{"formula": "trigonal ordered TiS₀.₄Se₁.₂Te₀.₄", "sg": "P3m1", "case": "ε_biax = -1% in the (0001) plane", "xc": "r²SCAN+rVV10", "unit-cell parameter a [Å]": 3.520, "c [Å]": 31.14, "density [g/cm^3]": 5.131, "average nearest-neighbor distance [Å]": 2.534, "minimum distance from Se to its nearest neighbors [Å]": 2.505, "longest center-to-vertex distance in the Se coordination polyhedron [Å]": 2.567}
{"formula": "trigonal ordered Sc₀.₁₂₅Ga₀.₃₇₅Al₀.₅N", "sg": "P3m1", "xc": "PET-MAD-S 1.6 (machine-learned potential)", "Hill-averaged shear modulus G_H [GPa]": 94.97, "Young's modulus E in the Hill approximation [GPa]": 244.1, "elastic stiffness coefficient c11 [GPa]": 347.8, "elastic stiffness coefficient c12 [GPa]": 123.0, "elastic stiffness coefficient c13 [GPa]": 100.6, "elastic stiffness coefficient c33 [GPa]": 360.7}
{"formula": "cubic Au1 Ga1 Ti1", "sg": "F-43m", "xc": "DFT-r2SCAN", "average volume per atom [Å3/atom]": 18.5}
{"formula": "rhombohedral Cd1 Cu3 O4", "sg": "R3m", "xc": "DFT-HSE06", "electronic DOS in a window of about ±0.2 eV centered on the Fermi energy [states/eV per atom]": 0.631}
{"formula": "monoclinic Br2 Pt1 Te1", "sg": "P2₁/m", "xc": "GW (G0W0@PBE)", "calculated smallest valence-to-conduction band gap at the same k-point [eV]": 2.151}
{"formula": "orthorhombic Mg1 Pt1 Sc1", "sg": "Cmcm", "xc": "DFT-r2SCAN", "unit-cell parameter a [Å]": 4.327, "length of lattice vector b [Å]": 9.252, "c [Å]": 5.585, "density [g/cm^3]": 7.853, "average nearest-neighbor distance [Å]": 2.768, "minimum distance from Pt to its nearest neighbors [Å]": 2.763}
{"formula": "tetragonal Mo1 Ta3 W2", "sg": "P4/mmm", "xc": "SevenNet-l3i5 (machine-learned potential)", "remark": "without LO-TO splitting", "highest optical phonon frequency at Γ [cm-1]": 185}
{"formula": "cubic Ag3 Nb1 Se4", "sg": "P-43m", "xc": "PET-MAD-S 1.6+D3(BJ) (machine-learned potential)", "average volume per atom [Å3/atom]": 29.0}
{"formula": "monoclinic Mg4 S4 Se1 Te1 Zn2", "sg": "Cm", "xc": "DFT-PBEsol", "m_e* [mₑ]": 0.20}
{"formula": "hexagonal triiodoborane", "sg": "P6₃/m", "case": "P = 4 GPa", "experiment": "BI3 (P63/m) at ambient pressure: a = 6.991 Å (diffraction), density 3.96 g/cm³ (298 K)", "xc": "HSE06+D3", "unit-cell parameter a [Å]": 6.555, "c [Å]": 6.569, "density [g/cm^3]": 5.320, "average nearest-neighbor distance [Å]": 2.093, "minimum distance from B to its nearest neighbors [Å]": 2.093, "longest center-to-vertex distance in the B coordination polyhedron [Å]": 2.093}
{"formula": "monoclinic ordered Fr₂Se₀.₅S₂.₅", "sg": "Cm", "xc": "rMS-RPBEl", "m_e* [mₑ]": 0.84}
{"formula": "monoclinic La1 Na1 S4 Sr2", "sg": "P2/m", "xc": "DFT-PBEsol", "hole effective mass (harmonic mean over directions) [mₑ]": 0.819, "Hill-averaged shear modulus G_H [GPa]": 31.34, "Young's modulus E in the Hill approximation [GPa]": 78.37, "VRH Poisson's ratio": 0.250, "polycrystalline longitudinal elastic wave velocity v_l [km/s]": 4.989}
{"formula": "orthorhombic Fe1 Li3 Nb3 Os2 Sn3", "sg": "Imm2", "xc": "MACE-MPA-0 (machine-learned potential)", "average volume per atom [Å3/atom]": 15.3}
{"formula": "orthorhombic Ag1 Al4 Rh1 Y2", "sg": "Amm2", "xc": "PET-OMAD-S (machine-learned potential)", "remark": "without LO-TO splitting", "highest optical phonon frequency at Γ [cm-1]": 364}
{"formula": "SrTa2Pt2", "sg": "I4/mmm", "xc": "DFT-HSE06", "calculated band gap [eV]": 0.00}
{"formula": "monoclinic Cu2 O4 Sn1 Zn1", "sg": "C2/m", "xc": "DFT-r2SCAN", "lowest optical phonon frequency at Γ (imaginary shown as negative) [cm-1]": 83.22}